First-principles data

At the r²SCAN level, trigonal BaZnO$_2$ (barium zinc oxide) (P3$_1$21, #152) (-1% uniaxial strain along [0001]) shows an electron band mass of 0.39 m_0.
When InS (orthorhombic, Pnnm) is measured, the electron mass is 0.4 m_e. According to GLLB-SC, hexagonal InS (indium(II) sulfide) (P6$_3$/mmc, #194) has an electron band mass of 0.21 m_0.
According to optPBE-vdW, monoclinic K$_3$AsP$_2$ (C2/c, #15) has an electron band mass of 1.84 m_0.
At the OFR2 level, Ga2STe2 (Imm2) shows an electron band mass of 0.31 m_0.
According to r²SCAN, Sc2TaNbO8 (Pnc2) (-1.2% biaxial strain in the (001) plane) has an electron band mass of 1.58 m_0.
At the r²SCAN level, rhombohedral Cd$_7$S$_5$SeTe (R3m, #160) (remark: doubtful: the gap is so narrow that the bands may be inverted) shows an electron band mass of 0.12 m_0.
According to r²SCAN-L, hexagonal CdCaPH (P6$_3$mc, #186) (+1% biaxial strain in the (0001) plane) has an electron band mass of 0.51 m_0.
According to optB88-vdW, tetragonal lithium fluoride LiF$_5$ (I4$_1$/amd, #141) has an electron band mass of 0.48 m_0.
According to HISS, monoclinic Ca$_2$Ge$_4$Se$_3$S$_3$ (P2/m, #10) has an electron band mass of 0.25 m_0.
Experimentally, unstrained GaAs (F-43m) has an electron mass of 0.067 m_e (bulk). According to TASK, wurtzite gallium(III) arsenide (+3% biaxial strain in the (11-20) plane) has an electron band mass of 0.06 m_0.
At the AK13 level, cubic NaRb$_2$NF$_6$ (Fm-3m, #225) shows an electron band mass of 3.14 m_0.
In experiments on InGaP2 (alloy, F-43m), the electron mass is 0.092 m_e (film, optically detected cyclotron resonance). According to r²SCAN, InGaP2 (P3m1) (+1.5% biaxial strain in the (0001) plane) has an electron band mass of 0.18 m_0.
At the rev-vdW-DF2 level, monoclinic tin platinum sulfide SnPt$_4$S$_{10}$ (C2/m, #12) (at 1.5 GPa) shows an electron band mass of 0.37 m_0.
According to r²SCAN, monoclinic BiCaSe$_2$Br (C2/m, #12) has an electron band mass of 0.32 m_0.
According to r²SCAN, Pb2Mn2STe3 (C2/m) (remark: not the ground state; doubtful) has an electron band mass of 0.21 m_0.
At the r²SCAN level, a two-dimensional crystal of tungsten molybdenum sulfide WMo$_2$S$_6$ (+1.5% biaxial strain in its plane) shows an electron band mass of 0.35 m_0.
According to PBEsol, KHg2F5 (Immm) has an electron band mass of 0.42 m_0.
According to HISS, orthorhombic MnZn$_2$PN$_4$ (Amm2, #38) has an electron band mass of 0.53 m_0.
According to PBEsol, Lu2Cu2SrPbS6 (Amm2) (+1.5% uniaxial strain along [100]) has an electron band mass of 0.62 m_0.
According to HISS, triclinic C$_6$H$_4$F$_8$N$_2$O$_6$ (P-1, #2) (+1.6% biaxial strain in the (100) plane) (remark: doubtful) has an electron band mass of 8.22 m_0.
According to PBEsol, K2SnAs2 (Ibam) (-1.6% uniaxial strain along [010]) has an electron band mass of 0.16 m_0.
At the PBEsol level, Ga4TaNb3O16 (C2) shows an electron band mass of 1.07 m_0.
At the optPBE-vdW level, C4H4TlI3N2 (P-1) (remark: doubtful) shows an electron band mass of 1.95 m_0.
According to PBEsol, Tl3SeO4F (I4/mcm) (+2.4% uniaxial strain along [001]) has an electron band mass of 0.51 m_0.
According to EV93, orthorhombic calcium cadmium oxide Ca$_3$CdO$_4$ (Pmmm, #47) has an electron band mass of 0.39 m_0.
At the rev-vdW-DF2 level, orthorhombic SNF$_3$ (Pnma, #62) (at 6 GPa) shows an electron band mass of 0.76 m_0.
According to r²SCAN, orthorhombic IrAsTe (Pmn2$_1$, #31) (remark: doubtful: the gap is so narrow that the bands may be inverted) has an electron band mass of 0.39 m_0.
At the rev-vdW-DF2 level, rhombohedral ZrTeBrI (R3m, #160) shows an electron band mass of 1.12 m_0.
According to SCAN+rVV10, tetragonal TiLa$_2$N$_2$S$_2$ (I4/mmm, #139) (remark: doubtful) has an electron band mass of 0.28 m_0.
According to LDA, monoclinic C$_2$H$_6$Mg (P2$_1$/c, #14) has an electron band mass of 0.45 m_0.
At the PBEsol level, Pb2ScBiO6 (Fm-3m) shows an electron band mass of 0.41 m_0.
According to PBEsol, rhombohedral indium aluminum phosphide In$_3$Al$_2$P$_5$ (R3m, #160) (-3% biaxial strain in the (11-20) plane) has an electron band mass of 0.40 m_0.